Relaxed structures from a DFT study of Co on Sr's site in SrTiO3 (Pm-3m)

They can include metastable forms and reference structures, such as a clean host or a free molecule. Learned potentials proposed many of the starting structures, and made any amorphous part.

A periodic cell (CoO78Sr25Ti26, atomic moments summing to 2.9 μB), relaxed in r2SCAN:
130
Lattice="11.72 3.9067 0 0 11.72 -3.9067 3.9067 0 11.72" pbc="T T T"
O 1.631 11.715 -2.054
O 2.089 7.811 -1.957
O 5.726 7.824 -1.954
O 7.793 9.646 -2.042
Ti 1.905 9.791 -1.969
O 6.001 11.737 -1.976
O 9.596 11.716 -1.958
O 11.704 13.418 -2.018
Ti 9.817 13.695 -1.981
Ti 5.838 9.792 -1.948
Ti 9.757 9.787 -1.948
O 11.708 9.881 -1.87
O 3.874 9.957 -1.892
O 7.811 13.868 -1.855
O 1.588 1.844 -0.022
Sr 3.922 3.933 -0.019
Sr 7.852 3.887 -0.029
O 10.09 5.767 -0.019
O 2.047 5.865 -0.003
O 5.714 5.856 -0.006
Sr 3.889 7.839 -0.01
Sr 7.782 7.866 -0.009
Sr 11.716 7.87 0.003
O 1.861 9.798 -0.022
O 5.915 9.78 -0.015
O 9.679 9.771 -0.003
Sr 3.923 11.715 0.037
Sr 7.806 11.73 -0.013
Sr 11.711 11.74 -0.005
O 9.847 13.711 -0.022
Co 11.712 4.588 0.716
O 3.863 1.784 1.759
O 10.066 3.901 1.84
O 7.83 5.681 1.768
O 7.802 13.575 1.802
O 2.093 3.891 1.899
O 1.819 7.805 1.925
O 5.997 7.801 1.922
O 9.607 7.794 1.913
O 3.895 9.65 1.863
O 11.712 9.635 1.868
O 9.872 11.72 1.936
Ti 9.745 13.697 1.949
Ti 2.012 2.005 2.015
Ti 5.895 1.969 1.957
O 5.683 3.907 1.953
Ti 1.939 5.897 1.955
Ti 5.828 5.865 1.954
Ti 9.696 5.916 2.017
Ti 1.938 9.789 1.972
Ti 5.851 9.769 1.979
Ti 9.75 9.809 1.957
O 7.809 9.884 2.014
O 2.03 11.717 1.955
O 5.746 11.716 1.957
O 11.699 13.763 2.034
O 3.904 5.997 2.064
O 11.703 6.025 2.153
O 2.115 1.918 3.882
O 5.704 1.942 3.883
Sr 3.914 3.934 3.945
Sr 11.716 3.912 3.942
O 9.58 5.817 3.888
O 5.998 5.859 3.887
Sr 3.894 7.841 3.933
Sr 7.765 7.858 3.945
Sr 11.71 7.859 3.949
O 5.776 9.73 3.884
O 13.571 9.747 3.886
O 9.837 9.759 3.888
Sr 3.898 11.692 3.925
Sr 7.793 11.73 3.91
Sr 11.714 11.744 3.921
O 13.739 13.643 3.882
O 9.609 13.662 3.899
Sr 7.777 3.905 3.952
O 3.901 5.789 5.747
O 11.702 5.78 5.681
O 11.691 13.588 5.735
O 5.926 3.901 5.83
O 5.788 7.796 5.841
O 9.824 7.803 5.826
O 13.591 7.802 5.826
O 7.803 9.689 5.768
O 5.951 11.704 5.768
O 13.721 11.699 5.832
Ti 5.845 1.963 5.895
O 9.67 3.908 5.877
Ti 5.855 5.889 5.869
Ti 9.762 5.875 5.9
Ti 13.659 5.883 5.919
O 3.887 9.771 5.876
Ti 5.806 9.817 5.909
Ti 9.73 9.777 5.867
O 11.705 9.825 5.932
Ti 13.659 9.797 5.859
O 9.666 11.717 5.855
Ti 9.758 13.678 5.872
Ti 13.688 13.717 5.893
O 3.891 2.026 6.002
O 7.81 5.925 5.997
O 6.016 1.973 7.795
Sr 3.901 3.936 7.82
Sr 7.793 3.902 7.833
Sr 11.708 3.896 7.824
O 5.737 5.841 7.812
O 9.919 5.883 7.811
O 13.47 5.875 7.793
Sr 3.898 7.822 7.792
Sr 7.801 7.822 7.822
Sr 11.722 7.833 7.829
O 5.963 9.702 7.79
O 13.753 9.747 7.806
O 9.667 9.757 7.802
Sr 7.763 11.703 7.786
Sr 11.707 11.714 7.793
O 13.517 13.605 7.789
O 9.883 13.692 7.803
O 3.886 1.911 9.457
O 7.807 5.752 9.639
O 9.833 3.911 9.741
O 13.541 3.893 9.685
Ti 5.803 1.942 9.795
O 5.752 3.896 9.801
Ti 13.734 5.849 9.803
Ti 5.873 5.878 9.77
Ti 9.787 5.872 9.793
O 13.754 7.802 9.794
O 7.766 2.027 9.946
O 11.723 5.954 9.952

A periodic cell (CoO78Sr25Ti26, charge +2, atomic moments summing to 1 μB), relaxed in r2SCAN:
130
Lattice="11.72 3.9067 0 0 11.72 -3.9067 3.9067 0 11.72" pbc="T T T"
O 1.798 11.757 -2.508
O 7.804 13.688 -2.062
Ti 1.947 9.761 -2.004
Ti 9.781 9.794 -1.966
O 3.89 9.887 -2.025
O 9.726 11.708 -2.02
Ti 9.831 13.726 -2.011
O 7.827 9.703 -1.906
Ti 5.87 9.791 -1.94
O 5.909 11.737 -1.88
O 11.711 13.595 -1.858
O 2.018 7.836 -1.766
O 2.018 10.031 -0.073
Co 0.831 0.829 -0.011
O 2.108 2.114 -0.014
Sr 7.826 3.892 -0.013
Sr 3.995 3.989 -0.009
O 1.913 5.708 -0.014
O 9.443 5.85 -0.009
O 5.998 5.959 0.001
Sr 3.953 7.857 0.003
Sr 7.812 7.865 0.008
Sr 11.727 7.906 -0.009
O 5.818 9.703 0
O 9.834 9.815 -0.008
Sr 3.975 11.705 0.04
Sr 7.853 11.719 -0.026
Sr 11.7 11.735 -0.01
O 9.662 13.619 -0.005
O 11.76 5.705 1.395
O 1.99 7.839 1.76
O 5.915 11.742 1.825
O 11.727 13.662 1.843
Ti 5.939 1.975 1.924
O 5.86 3.923 1.864
Ti 9.749 5.842 1.902
Ti 1.973 5.939 1.927
O 3.923 5.861 1.856
O 9.89 7.794 1.895
O 7.836 9.727 1.91
Ti 1.952 9.821 1.946
Ti 9.796 9.768 1.949
Ti 9.768 13.682 1.919
O 9.714 3.904 2.045
Ti 5.877 5.886 1.963
O 3.919 9.8 1.992
Ti 5.877 9.802 1.996
O 11.746 9.824 2
O 9.75 11.729 2
O 3.886 1.906 2.099
Ti 2.041 2.047 2.071
O 1.914 3.891 2.086
O 7.842 5.9 2.121
O 5.856 7.838 2.086
O 1.733 1.763 3.85
Sr 7.887 11.716 3.847
O 5.987 2.077 3.909
Sr 7.84 3.919 3.899
Sr 11.682 3.859 3.886
Sr 3.948 3.968 3.926
O 5.778 5.749 3.907
O 10.04 5.923 3.855
O 2.04 5.983 3.874
Sr 3.911 7.836 3.901
Sr 7.849 7.844 3.905
O 9.725 9.728 3.897
O 5.916 10.014 3.94
Sr 3.858 11.668 3.934
Sr 11.741 11.754 3.903
O 13.606 13.579 3.87
O 9.868 13.754 3.897
Sr 11.728 7.895 3.953
O 3.912 1.955 5.665
O 7.849 5.852 5.712
O 5.912 7.837 5.672
O 13.714 7.816 5.726
O 3.902 9.705 5.747
Ti 5.867 1.965 5.8
O 9.806 3.928 5.781
Ti 5.893 5.879 5.844
Ti 9.817 5.881 5.828
O 11.728 9.761 5.785
Ti 13.685 9.82 5.84
O 9.792 11.744 5.791
Ti 9.844 13.692 5.827
O 3.93 5.904 5.924
Ti 13.706 5.886 5.943
O 9.734 7.838 5.883
Ti 5.851 9.734 5.928
Ti 9.775 9.801 5.857
O 7.791 9.881 5.906
O 13.651 11.723 5.914
O 11.714 13.68 5.932
Ti 13.736 13.731 5.891
O 7.805 1.996 6.001
O 5.855 3.916 6.013
O 13.669 3.929 5.975
O 11.757 5.917 6.035
O 5.707 11.761 6.396
Sr 11.719 3.912 7.799
Sr 3.897 4.009 7.764
Sr 7.88 3.974 7.759
O 9.67 5.825 7.792
O 5.976 6.029 7.805
O 13.94 5.954 7.833
Sr 3.872 7.83 7.801
Sr 7.869 7.833 7.793
Sr 11.725 7.863 7.814
O 5.843 9.437 7.807
O 13.626 9.693 7.795
O 9.833 9.839 7.804
Sr 7.908 11.737 7.805
Sr 11.754 11.729 7.799
O 13.692 13.687 7.799
O 5.63 1.752 7.851
O 7.783 1.929 9.606
Ti 5.944 2.053 9.634
O 5.803 3.898 9.592
O 13.608 3.91 9.628
O 11.737 5.922 9.583
O 3.937 5.927 9.687
Ti 9.779 5.891 9.742
O 9.706 7.833 9.696
O 9.777 3.929 9.822
O 7.823 5.83 9.847
Ti 5.882 5.931 9.76
Ti 13.641 5.86 9.845
O 13.804 7.788 9.816
O 3.944 1.795 10.307
O 9.645 1.921 11.712

A periodic cell (CoO36Sr11Ti12, charge +3, net moment 2 μB), relaxed in HSE06 with forces of up to 0.21 eV/Å left:
60
Lattice="3.9067 7.8133 3.9067 3.9067 3.9067 -7.8133 -3.9067 7.8133 -3.9067" pbc="T T T"
Ti 1.868 9.857 -9.636
O -0.035 9.865 -9.444
Sr 3.832 15.546 -7.865
O 1.806 6.022 -7.809
Sr 3.834 7.815 -7.822
O 2.081 9.757 -7.832
Sr -0.063 11.776 -7.797
O 1.89 13.709 -7.817
Ti 2.038 5.817 -5.956
Ti 5.68 9.655 -5.97
Ti 1.903 13.635 -5.969
O 5.669 15.686 -6.018
O 3.886 5.857 -5.881
O 5.711 7.862 -5.866
O -0.062 9.638 -5.942
O 1.8 11.746 -5.906
O 3.954 13.499 -5.945
O 2.04 15.685 -5.922
O 2.058 7.895 -5.815
Ti 1.829 9.735 -5.805
Ti -2.13 9.837 -5.844
O -0.09 6.086 -5.7
O 3.937 9.977 -5.693
O 6.334 9.908 -3.989
Sr -0.041 11.677 -4.018
O 2.005 5.887 -3.895
Sr 3.846 7.769 -3.894
Sr -0.025 7.868 -3.892
O -1.892 9.839 -3.91
O 1.823 9.863 -3.911
Sr 3.953 11.732 -3.912
O 2.066 13.715 -3.904
Sr 3.889 15.665 -3.941
O -0.092 5.81 -2.162
Ti 1.883 5.872 -2.062
Ti -1.999 9.701 -2.052
O 3.918 9.729 -2.138
O -0.035 13.557 -2.146
Ti 2.071 13.632 -2.107
O 1.854 7.856 -2.01
Ti 1.932 9.745 -1.975
O -0.034 2.309 -1.909
O 2.031 3.946 -1.94
O 3.889 5.964 -1.891
O -1.862 7.845 -1.901
Ti 5.913 9.781 -1.897
O -0.015 9.875 -1.909
O 5.701 11.786 -1.921
O 1.413 15.608 -1.868
O 2.025 11.807 -1.843
Co -0.046 14.817 -0.864
Sr 3.885 7.831 -0.152
Sr -0.052 7.869 -0.053
O 1.243 13.996 -0.063
O 1.782 5.967 0.021
O 2.04 9.678 0.01
O 5.694 9.755 0.016
Sr 3.922 11.723 -0.042
Ti 1.934 9.938 1.922
O 2.565 7.812 2.217

A periodic cell (CoO36Sr11Ti12, charge +2, net moment 1 μB), relaxed in HSE06 with forces of up to 0.12 eV/Å left:
60
Lattice="3.9067 7.8133 3.9067 3.9067 3.9067 -7.8133 -3.9067 7.8133 -3.9067" pbc="T T T"
O 2.024 7.782 -9.654
Ti 2.045 13.756 -9.671
O 2.008 9.975 -7.94
Sr -0.003 11.72 -7.903
O 1.756 13.484 -7.911
Sr 3.939 11.706 -7.777
Sr 3.901 15.606 -7.77
O 3.921 5.671 -6.434
O 2.005 7.768 -6.041
O -0.046 9.701 -6.024
Ti -1.872 9.841 -6.012
O 3.889 13.667 -6.037
O 1.902 15.563 -6.025
Ti 1.897 5.874 -5.908
O 3.871 9.768 -5.857
O 5.789 7.77 -5.794
Ti 2.019 9.812 -5.832
O 1.926 11.706 -5.768
O -0.028 13.627 -5.787
Ti 5.797 13.61 -5.75
Ti 1.934 13.724 -5.783
O 3.849 17.469 -5.767
O -0.047 5.919 -5.747
O -2.146 7.837 -5.35
O 2.141 5.932 -4.027
O 1.858 9.664 -3.97
Sr 0.081 7.83 -3.914
Sr 3.902 7.863 -3.888
Co -3.098 8.627 -3.926
O 5.853 9.784 -3.942
O -1.825 9.884 -3.939
Sr 0.069 11.748 -3.909
Sr 3.87 11.684 -3.893
O 5.508 13.571 -3.945
O 2.013 13.835 -3.912
Sr 3.94 15.623 -3.947
O -2.14 7.839 -2.529
O 1.878 3.868 -2.122
O -0.035 5.928 -2.119
O 3.863 9.732 -2.075
Ti 5.932 9.829 -2.065
O 1.943 11.702 -2.103
O -0.038 13.581 -2.093
Ti -1.928 5.796 -1.981
Ti 1.988 5.9 -1.938
O 1.955 7.791 -1.919
Ti 2.045 9.766 -1.886
O -0.031 9.722 -1.836
O 5.758 11.662 -1.846
Ti 1.915 13.619 -1.823
O 0.022 1.777 -1.43
O 1.867 5.766 -0.066
Sr 0.025 3.976 0.002
Sr 3.882 7.781 0.016
O 5.666 9.558 0.032
O 2.131 9.834 0.005
Sr 3.915 11.747 -0.038
O 1.861 13.339 -0.035
O 1.895 7.781 1.801
Ti 2.025 5.92 1.982

A periodic cell (CoO36Sr11Ti12, charge +1), relaxed in HSE06 with forces of up to 0.17 eV/Å left:
60
Lattice="3.9067 7.8133 3.9067 3.9067 3.9067 -7.8133 -3.9067 7.8133 -3.9067" pbc="T T T"
O 2.002 7.767 -9.66
Ti 2.024 13.74 -9.687
O 2.012 9.973 -7.938
Sr 0.004 11.718 -7.886
O 1.755 13.489 -7.902
Sr 0.052 7.809 -7.849
Sr 3.912 15.606 -7.776
O 3.891 5.678 -6.373
O 1.998 7.772 -6.049
O -0.048 9.697 -6.032
Ti -1.882 9.828 -5.994
O 3.865 13.661 -6.032
O 1.893 15.568 -6.021
Ti 1.98 5.862 -5.914
O 3.864 9.768 -5.85
O -0.063 5.91 -5.751
O 5.771 7.765 -5.794
Ti 2.019 9.801 -5.832
O 1.908 11.7 -5.768
O -0.039 13.624 -5.791
Ti 1.974 13.715 -5.789
O 3.842 17.467 -5.76
Ti 5.88 13.65 -5.741
O -2.14 7.815 -5.413
O 2.137 5.935 -4.035
O 1.847 9.654 -3.974
Sr 0.009 3.948 -3.942
Sr 0.072 7.834 -3.918
Sr 3.917 7.861 -3.88
Co -3.115 8.604 -3.932
O 5.854 9.784 -3.937
O -1.837 9.872 -3.941
Sr 0.054 11.737 -3.9
Sr 3.885 11.701 -3.886
O 5.516 13.57 -3.946
O 2.012 13.829 -3.913
O -2.132 7.811 -2.467
O 1.873 3.867 -2.128
O -0.04 5.916 -2.128
O 3.858 9.727 -2.077
O 1.934 11.683 -2.105
O -0.047 13.573 -2.099
Ti -1.921 5.877 -1.99
Ti 5.927 9.817 -2.049
Ti 2.004 5.904 -1.933
O 1.943 7.784 -1.922
Ti 2.034 9.792 -1.89
O -0.04 9.715 -1.838
O 5.749 11.661 -1.844
Ti 1.95 13.679 -1.823
O -0.004 1.786 -1.496
O 1.855 5.761 -0.066
Sr 0.036 3.972 -0.005
Sr 0.045 7.82 0.043
Sr 3.896 7.785 0.023
O 5.666 9.566 0.022
O 2.119 9.828 0.001
O 1.856 13.345 -0.032
O 1.889 7.774 1.801
Ti 2.036 5.927 1.987

A periodic cell (CoO36Sr11Ti12, net moment 3 μB), relaxed in HSE06 with forces of up to 0.18 eV/Å left:
60
Lattice="3.9067 7.8133 3.9067 3.9067 3.9067 -7.8133 -3.9067 7.8133 -3.9067" pbc="T T T"
O 1.661 11.688 -9.884
Ti 1.948 9.804 -9.748
Ti 2.017 13.751 -9.697
O 2.266 5.763 -7.861
O -1.835 9.797 -7.881
Sr 0.005 7.848 -7.809
Sr 3.924 7.871 -7.792
O 1.823 9.774 -7.849
Sr 0.007 11.73 -7.754
O 2.1 13.651 -7.85
Co 3.905 4.552 -7.113
O 2.222 3.88 -5.995
O 3.873 9.67 -5.971
O 3.903 17.344 -5.967
O 1.818 7.787 -5.912
O 2.01 11.701 -5.903
O 5.733 11.683 -5.934
O 1.844 15.594 -5.88
Ti 1.883 5.926 -5.785
Ti -1.973 9.74 -5.82
Ti 1.989 9.81 -5.83
Ti 5.918 9.842 -5.784
Ti 2.019 13.705 -5.795
O 3.893 5.983 -5.694
O -0.065 9.849 -5.727
O 3.916 13.73 -5.728
O -1.813 5.784 -3.966
O -2.282 9.636 -3.961
O 5.732 9.674 -3.962
O 2.039 9.75 -3.953
O 1.851 13.638 -3.953
Sr -0.007 3.898 -3.878
O 1.793 5.813 -3.948
Sr -0.046 7.83 -3.885
Sr 3.919 7.826 -3.867
Sr 0.038 11.745 -3.9
Sr 3.959 11.716 -3.894
O 3.875 5.767 -2.081
O -0.055 9.636 -2.136
O 3.94 13.527 -2.133
O 2.083 15.587 -2.068
O -1.85 3.863 -1.958
O 2.039 7.806 -2.009
O -1.869 11.686 -2.043
O 1.847 11.692 -2.005
O 1.82 3.893 -1.95
Ti 1.984 5.862 -1.893
O -0.056 6.004 -1.879
Ti 2.021 9.785 -1.929
Ti 5.965 9.792 -1.946
O 3.908 9.882 -1.896
O 0.002 13.7 -1.943
Ti 1.905 13.707 -1.894
O 1.806 9.751 -0.058
O 2.013 5.858 -0.042
Sr 0.045 7.822 0.021
Sr 3.933 7.805 -0.02
Sr 0.06 11.72 0.017
O 3.901 9.685 1.655
Ti 2.064 9.766 1.993

A periodic cell (CoO36Sr11Ti12, charge -1, net moment 2 μB), relaxed in HSE06 with forces of up to 0.14 eV/Å left:
60
Lattice="3.9067 7.8133 3.9067 3.9067 3.9067 -7.8133 -3.9067 7.8133 -3.9067" pbc="T T T"
Ti 1.928 9.813 -9.775
O 1.738 11.684 -9.803
Ti 1.97 13.729 -9.731
O 2.14 5.84 -7.857
O -1.854 9.784 -7.879
Sr 0.02 7.826 -7.812
O 1.848 9.739 -7.845
Sr 0.008 11.716 -7.751
O 2.084 13.663 -7.847
Co 3.888 4.616 -7.104
O 3.875 9.658 -5.959
O -0.027 13.572 -5.976
O 2.137 3.875 -5.94
O 1.8 7.8 -5.886
O 2.021 11.697 -5.922
O 5.726 11.685 -5.927
O 1.834 15.587 -5.874
O 3.906 17.334 -5.935
Ti 1.951 5.889 -5.815
Ti -1.967 9.725 -5.82
Ti 1.99 9.78 -5.844
O -0.055 9.86 -5.763
Ti 2.005 13.695 -5.823
O 3.905 13.739 -5.762
O 3.896 6.071 -5.659
O -1.826 5.798 -3.955
O -2.174 9.693 -3.957
O 5.747 9.674 -3.959
O 1.868 13.623 -3.953
Sr 0.003 3.898 -3.888
O 1.812 5.806 -3.939
Sr -0.013 7.814 -3.896
Sr 3.919 7.84 -3.86
O 2.031 9.771 -3.95
Sr 0.032 11.733 -3.903
Sr 3.949 11.721 -3.898
O -0.04 9.64 -2.113
O 3.922 13.534 -2.101
O 2.087 15.594 -2.067
O -1.849 3.858 -1.996
O 1.825 3.896 -1.956
O 2.04 7.803 -2.017
O -1.848 11.691 -2.043
O 1.849 11.692 -1.985
O 0.005 13.701 -1.963
Ti 1.968 5.848 -1.919
O -0.04 5.979 -1.885
Ti 1.986 9.774 -1.931
Ti 5.948 9.797 -1.946
O 3.902 9.862 -1.905
Ti 1.946 13.696 -1.91
O 1.825 9.731 -0.06
Sr 0.017 3.968 0.006
O 2.011 5.86 -0.048
Sr 0.027 7.818 0.007
Sr 3.935 7.801 -0.013
Sr 0.04 11.713 0.004
O 3.901 9.688 1.693
Ti 2.027 5.924 2.017
Ti 2.052 9.766 1.991

A periodic cell (CoO36Sr11Ti12, charge +1, net moment 4 μB), relaxed in HSE06 with forces of up to 0.11 eV/Å left:
60
Lattice="3.9067 7.8133 3.9067 3.9067 3.9067 -7.8133 -3.9067 7.8133 -3.9067" pbc="T T T"
O 2.038 7.766 -9.654
O 1.92 15.594 -9.676
O 2.017 9.968 -7.936
Sr 0.012 11.726 -7.896
O 1.777 13.487 -7.915
Sr 3.94 11.717 -7.778
Sr 3.913 15.619 -7.78
O 3.862 5.782 -6.258
O -0.039 9.769 -6.055
O 1.928 7.794 -6.044
Ti -1.854 9.848 -5.978
O 3.881 13.687 -6.042
O 1.872 15.564 -6.018
Ti 1.982 5.87 -5.896
O -0.066 5.855 -5.76
O 3.87 9.73 -5.849
Ti 2.026 9.796 -5.835
O 1.949 11.705 -5.782
O -0.038 13.601 -5.807
Ti 1.962 13.705 -5.803
Ti 5.827 13.633 -5.746
O 3.842 17.432 -5.749
O -2.039 7.789 -5.539
Sr 0.015 3.944 -3.955
O 2.094 5.945 -4.009
O 1.845 9.657 -3.977
Sr 0.087 7.83 -3.919
Sr 3.912 7.854 -3.887
Co -3.161 8.539 -3.932
O 5.863 9.794 -3.932
O -1.78 9.923 -3.942
Sr 0.067 11.746 -3.909
Sr 3.879 11.697 -3.876
O 5.522 13.577 -3.937
O 2.015 13.793 -3.935
Sr 3.924 15.614 -3.92
O -2.217 7.788 -2.487
O 1.822 3.876 -2.123
O -0.053 5.948 -2.116
O 3.865 9.744 -2.081
O 1.905 11.664 -2.106
O -0.047 13.612 -2.099
Ti -1.923 5.813 -1.978
Ti 5.929 9.815 -2.039
Ti 1.997 5.907 -1.934
O 1.963 7.782 -1.913
Ti 2.037 9.793 -1.889
Ti -1.87 9.869 -1.895
O -0.038 9.678 -1.835
O 5.792 11.665 -1.846
Ti 1.963 13.681 -1.836
O -0.022 1.713 -1.476
O 1.86 5.758 -0.061
Sr 0.036 3.973 0.005
Sr 3.909 7.793 0.024
O 5.659 9.591 0.029
O 2.126 9.827 0.004
O 1.856 13.35 -0.037
O 1.861 7.779 1.804
Ti 2.038 5.935 1.99

A periodic cell (CoO36Sr11Ti12, charge +1, net moment 2 μB), relaxed in HSE06 with forces of up to 0.18 eV/Å left:
60
Lattice="3.9067 7.8133 3.9067 3.9067 3.9067 -7.8133 -3.9067 7.8133 -3.9067" pbc="T T T"
O 2.01 7.766 -9.661
O 2.028 9.969 -7.945
Sr 0.01 11.727 -7.901
O 1.756 13.497 -7.93
Sr 3.945 11.727 -7.77
Sr 3.9 15.606 -7.769
O 3.878 5.66 -6.397
O 2 7.773 -6.058
O -0.033 9.696 -6.06
Ti -1.857 9.846 -5.952
O 3.868 13.666 -6.045
O 1.893 15.568 -6.016
Ti 1.949 5.873 -5.903
O 3.867 9.766 -5.851
O -0.063 5.912 -5.75
O 5.765 7.773 -5.783
Ti 2.021 9.802 -5.833
O 1.918 11.703 -5.784
O -0.036 13.63 -5.8
Ti 1.958 13.716 -5.803
O 3.842 17.469 -5.753
Ti 5.841 13.638 -5.737
O -2.153 7.805 -5.424
O 2.14 5.942 -4.044
O 1.847 9.661 -3.981
Sr 0.014 3.938 -3.933
Sr 0.064 7.843 -3.915
Sr 3.919 7.856 -3.881
Co -3.168 8.553 -3.935
O 5.857 9.788 -3.927
O -1.722 9.947 -3.946
Sr 0.062 11.744 -3.904
Sr 3.874 11.694 -3.887
O 5.497 13.57 -3.948
O 2.014 13.821 -3.923
Sr 3.939 15.624 -3.945
O -2.145 7.802 -2.466
O 1.871 3.877 -2.138
O -0.038 5.92 -2.134
O 3.86 9.724 -2.079
O 1.941 11.683 -2.101
O -0.052 13.57 -2.092
Ti -1.921 5.85 -1.984
Ti 5.926 9.821 -2.021
Ti 1.997 5.905 -1.926
O 1.945 7.788 -1.928
Ti -1.861 9.849 -1.917
Ti 2.039 9.778 -1.877
O -0.025 9.716 -1.812
O 5.747 11.66 -1.842
Ti 1.94 13.651 -1.828
O -0.017 1.773 -1.474
O 1.858 5.763 -0.073
Sr 0.042 3.97 -0.001
Sr 3.907 7.79 0.047
O 5.663 9.571 0.044
O 2.131 9.825 0.003
O 1.852 13.342 -0.037
O 1.887 7.772 1.804
Ti 2.029 5.926 2.009

A periodic cell (CoO36Sr11Ti12, charge +2, net moment 3 μB), relaxed in HSE06 with forces of up to 0.12 eV/Å left:
60
Lattice="3.9067 7.8133 3.9067 3.9067 3.9067 -7.8133 -3.9067 7.8133 -3.9067" pbc="T T T"
O 2.067 7.775 -9.633
O 2.018 9.982 -7.947
Sr -0.003 11.728 -7.91
O 1.761 13.48 -7.939
Sr 3.92 11.702 -7.79
Sr 3.878 15.621 -7.784
O 3.9 5.707 -6.392
O -0.022 9.728 -6.055
O 3.9 13.694 -6.056
O 1.988 7.776 -6.046
Ti -1.831 9.856 -5.965
O 1.887 15.561 -6.028
Ti 1.913 5.876 -5.916
O 3.878 9.748 -5.861
O 5.809 7.789 -5.759
Ti 2.027 9.809 -5.84
O 1.963 11.711 -5.777
O -0.027 13.608 -5.806
Ti 5.733 13.596 -5.766
Ti 1.891 13.714 -5.8
O 3.857 17.442 -5.753
O -0.058 5.899 -5.749
O -2.1 7.812 -5.393
O 2.125 5.94 -4.027
O 1.862 9.668 -3.976
Sr 0.092 7.842 -3.923
Sr 3.894 7.862 -3.887
Co -3.124 8.595 -3.93
O 5.854 9.799 -3.931
O -1.715 9.982 -3.938
Sr 3.859 11.681 -3.874
Sr 0.073 11.761 -3.912
O 5.492 13.573 -3.942
O 2.01 13.816 -3.924
Sr 3.912 15.614 -3.931
O -2.222 7.828 -2.592
O 1.837 3.873 -2.131
O -0.038 5.961 -2.126
O 3.869 9.738 -2.066
O 1.921 11.685 -2.103
O -0.042 13.603 -2.085
Ti -1.938 5.738 -1.974
Ti 5.925 9.824 -2.043
Ti 1.959 5.905 -1.941
O 1.974 7.791 -1.919
Ti 2.04 9.773 -1.879
Ti -1.855 9.884 -1.904
O -0.025 9.69 -1.818
O 5.781 11.661 -1.835
Ti 1.926 13.625 -1.818
O 0.026 1.694 -1.363
O 1.873 5.765 -0.071
Sr 3.927 11.74 -0.05
Sr 0.044 3.976 0.014
Sr 3.889 7.783 0.019
O 2.148 9.833 0.018
O 1.864 13.32 -0.031
O 5.663 9.557 0.057
O 1.873 7.787 1.798
Ti 2.025 5.928 1.996

A periodic cell (CoO36Sr11Ti12, charge +3, net moment 2 μB), relaxed in DD-RSH-CAM with forces of up to 0.12 eV/Å left:
60
Lattice="3.9067 7.8133 3.9067 3.9067 3.9067 -7.8133 -3.9067 7.8133 -3.9067" pbc="T T T"
O -0.026 9.85 -9.609
Ti 1.896 9.856 -9.635
Sr 0.003 7.858 -7.86
O 1.845 5.995 -7.814
Sr 3.835 7.799 -7.843
O 2.006 9.786 -7.818
Sr -0.061 11.758 -7.815
O 1.901 13.669 -7.82
Sr 3.828 15.472 -7.827
Ti 2.026 5.821 -5.952
Ti 5.666 9.711 -6.021
Ti 1.884 13.615 -5.951
O 1.971 15.745 -6.022
O 5.739 15.675 -5.968
O 3.891 5.905 -5.874
O -0.046 9.686 -5.913
O 1.838 11.768 -5.865
O 3.935 13.574 -5.941
Ti 5.829 13.794 -5.881
O -0.043 5.997 -5.78
O 1.997 7.885 -5.834
O 5.811 7.878 -5.814
Ti 1.842 9.725 -5.816
Ti -2.092 9.798 -5.807
O 3.888 9.9 -5.786
O 6.081 9.946 -3.985
Sr -0.052 11.689 -4.006
Sr 3.939 11.72 -3.958
O 1.987 5.897 -3.903
Sr 3.849 7.779 -3.907
Sr 0.015 7.857 -3.912
O 1.849 9.848 -3.908
O -1.914 9.879 -3.903
O 2.057 13.799 -3.945
O -0.064 5.838 -2.086
Ti 1.882 5.862 -2.06
O -0.013 13.56 -2.102
Ti 2.085 13.69 -2.137
O 1.985 3.933 -1.978
O -1.893 7.839 -1.954
O 1.89 7.862 -2.002
Ti -1.997 9.733 -2.029
Ti 1.927 9.749 -1.979
O 3.873 9.808 -2.047
O -0.027 2.163 -1.938
O 3.89 5.946 -1.908
O -0.025 9.824 -1.914
O 1.891 11.847 -1.879
O 5.757 11.783 -1.917
Ti 5.865 9.795 -1.837
O 1.629 15.602 -1.806
Co -0.025 15.01 -0.594
Sr -0.051 7.864 -0.067
Sr 3.855 7.859 -0.131
O 1.808 5.924 -0.025
O 1.988 9.702 0.014
O 5.753 9.721 0.007
Sr 3.89 11.735 -0.026
O 1.635 13.896 -0.029
O 2.271 7.705 2.157

A periodic cell (CoO36Sr11Ti12, charge +2, net moment 1 μB), relaxed in DD-RSH-CAM with forces of up to 0.15 eV/Å left:
60
Lattice="3.9067 7.8133 3.9067 3.9067 3.9067 -7.8133 -3.9067 7.8133 -3.9067" pbc="T T T"
O 1.988 7.797 -9.676
Ti 2.05 13.749 -9.652
O 2.017 9.947 -7.938
Sr 0.006 11.725 -7.892
O 1.768 13.531 -7.89
Sr 3.901 7.894 -7.804
Sr 3.949 11.698 -7.76
Sr 3.924 15.616 -7.759
O 3.908 5.687 -6.31
O -0.039 9.694 -6.056
O 1.996 7.751 -6
Ti -1.872 9.811 -6.034
O 3.875 13.667 -6.015
O 1.91 15.57 -5.988
Ti 1.901 5.86 -5.902
O 5.801 7.762 -5.87
O -0.048 5.9 -5.77
Ti 1.996 9.814 -5.83
O 3.865 9.755 -5.849
O 1.926 11.697 -5.79
O -0.033 13.633 -5.793
Ti 5.848 13.589 -5.762
Ti 1.955 13.729 -5.795
O 3.852 17.498 -5.782
O -2.103 7.863 -5.435
O 2.099 5.889 -4.006
O 1.833 9.684 -3.974
O 5.846 9.735 -3.951
Sr 3.946 15.603 -3.952
Sr 0.103 7.785 -3.92
Sr 3.889 7.863 -3.882
Co -3.257 8.532 -3.935
O -1.757 9.954 -3.94
Sr 3.881 11.697 -3.891
Sr 0.106 11.788 -3.909
O 5.564 13.583 -3.948
O 2.002 13.804 -3.913
O -2.102 7.901 -2.466
O -0.039 5.907 -2.106
O 3.858 9.732 -2.083
Ti 5.922 9.819 -2.065
O 1.938 11.704 -2.074
O -0.037 13.602 -2.08
O 1.893 3.848 -2.043
Ti -1.936 5.761 -1.977
Ti 1.991 5.895 -1.931
O 1.956 7.788 -1.942
Ti 2.03 9.765 -1.888
O 5.758 11.655 -1.886
O -0.028 9.717 -1.807
Ti 1.918 13.628 -1.837
O -0.02 1.816 -1.574
O 1.867 5.803 -0.058
Sr 3.893 7.794 0.013
O 5.684 9.607 0.006
O 2.107 9.814 -0.004
Sr 3.919 11.736 -0.036
O 1.874 13.395 -0.034
O 1.885 7.774 1.835
Ti 2.011 5.906 1.975
